With GGA-PBEsol, we obtain for a neutral Ru monovacancy (VRu) in cubic MgNbRuIr (F-43m) (32-atom cell, from the pure elements) a defect formation energy of 1.7 eV.
With HSEsol, we obtain for orthorhombic CaRuO3 (001) (Pnma) (5.3 Å film) (remark: doubtful: the result may have an error that comes from the set-up or the analysis) a largest spin moment on one atom of 1.159 μB.
With r²SCAN+rVV10, we obtain for a Ni dopant on a Ga site (NiGa) in orthorhombic AgCd2GaS4 (Pmn21) (1 in 4) (remark: doubtful: it includes the strain energy of another functional's geometry) a substitution energy of 2.2 eV.
With r2SCAN meta-GGA, we obtain for the neutral Li interstitial (Li_i) in orthorhombic MoO3 (Pnna) (32-atom cell) a calculated widest gap near the Fermi level of 2.186 eV and a calculated gap between filled and empty levels of 0.000 eV. In experiments on undoped MoO3 (Pnma), the band gap is 2.8 eV (powder, diffuse reflectance).